| Compound | Symmetry | System | Theory | Remark | Result | measured |
|---|---|---|---|---|---|---|
| cubic HgF2 | - | - | PBE0 | - | volume per atom 14 Å³ per atom | volume = 14.17 Å³/atom (diffraction) |
| CaFeSi2O6 | C2/c | - | HSE06+D3 | - | cell parameter a 9.786 Å; lattice parameter b 8.952 Å; c lattice constant 5.209 Å; lattice angle β 104.43 degrees | a = 9.851, b = 9.021, c = 5.252 Å (powder XRD, on the paper's own axes) |
| stibnite Sb2S3 | - | - | r2SCAN+rVV10 | - | C33 45.6 GPa; C44 31.8 GPa; C66 9.0 GPa | - |
| Ba2TbNbO6 | I4/m | - | revPBE+D3 | - | static dielectric constant 47 | Ba(Tb0.5Nb0.5)O3 (alloy): static permittivity = 39 (ceramic, microwave frequency) |
| Tm-Au compound TmAu2 | I4/mmm | - | vdW-DF2 | - | cell parameter a 3.839 Å; c lattice constant 9.252 Å | a = 3.648, c = 8.9 Å (MoSi2 type) |
| chalcopyrite CdSiP2 | - | - | r2SCANh | - | calculated direct band gap 2.07 eV | smallest direct gap = 2.75 eV (chalcopyrite, 300 K, electroreflectance) |
| rock salt CsH | - | - | PBE | - | volume per atom 33 Å³ per atom | volume = 32.40 Å³/atom (diffraction) |
| Li2SO4·H2O | P21 | - | HSE06 | - | static dielectric constant 5 | static permittivity = 5.6 (298 K, epsilon11 component) |
| cerium boride (CeB4) | P4/mbm | - | vdW-DF-cx | - | magnetic moment per atom 0.0 μB/atom | - |
| Fe2B2O5 | P-1 | - | RPBE | - | heat of formation -1.6 eV per atom | - |
| K3SbS4 | Cmc2_1 | - | r2SCAN+rVV10 | without LO-TO splitting | maximum zone-center phonon frequency (no LO-TO splitting) 377 1/cm | highest zone-centre phonon = 390 cm⁻¹ (powder, Raman) |
| copper chromium oxide (CuCrO2) | R-3m | - | revPBE | the highest polar mode's | zone-center TO phonon frequency 627 1/cm | - |
| C14 Laves phase TaFe2 | - | - | LDA | - | volume per atom 12 Å³ per atom | - |
| lithium niobium oxide (LiNb3O8) | P2_1/c | - | r2SCAN | - | electronic part of the relative permittivity (εel) 5.16 | - |
| Rb2ZrF6 | P-3m1 | - | LAK | - | heat of formation -3.8 eV per atom | - |
| Zr-Al compound Zr3Al | Pm-3m | - | LAK | - | C33 133 GPa; C44 72.1 GPa; C66 72.1 GPa | - |
| Tl3TaS4 | I-43m | on the r2SCAN+rVV10 structure | r2SCAN with spin-orbit coupling | - | calculated band-gap energy 2.3 eV | band gap = 2.7 eV (optical absorption edge) |
| Ag2Mo2O7 | P-1 | - | HSEsol | - | static dielectric constant 16 | static permittivity = 13.3 (ceramic, microwave frequency, sintered at 460 °C) |
| cubic SrF2 | - | - | revPBE+D3 | - | bulk modulus B0 62 GPa | bulk modulus = 69.44 GPa (fluorite, 295 K, isothermal, ultrasonic pulse) |
| C15 LuRh2 | Fd-3m | - | vdW-DF3-opt2 | - | volume per atom 17 Å³ per atom | volume = 16.58 Å³/atom (diffraction) |
| filled skutterudite PrFe4P12 | - | - | rev-vdW-DF2 | - | volume per atom 14 Å³ per atom | volume = 14.03 Å³/atom (diffraction) |
| Er-Au compound ErAu2 | I4/mmm | - | B3LYP | - | volume per atom 21 Å³ per atom | volume = 19.94 Å³/atom (diffraction) |
| A15 Mo3Al | Pm-3n | - | r2SCANh | - | cell parameter a 4.930 Å | a = 4.95 Å (A15) |
| NH6AsO4 | I-42d | - | PBE | of the electrons alone, at long wavelengths | refr. index 1.58; optical anisotropy Δn 0.0920 | refractive index = 1.572 (at 656.3 nm, in the basal plane) |